Calculations on Rh5PtNi4 in No. 156 with LDA yield a computed band gap of 0.00 eV. With HSE06, we obtain for Mg4Sn3 in No. 71 (under an applied pressure of 1 GPa) a computed band gap of 0.00 eV. Calculations on Ca8Sn3GeP8 in No. 1 with r2SCANh yield a computed band gap of 1.10 eV. When unstrained Ge2SSe (alloy, Pnma) is measured, the band gap is 1.28 eV (optical absorption). Calculations on Ge2SSe in No. 31 (+1.6% equibiaxial strain in (010), other strain components zero) with HSE06@PBE yield a computed band gap of 1.65 eV.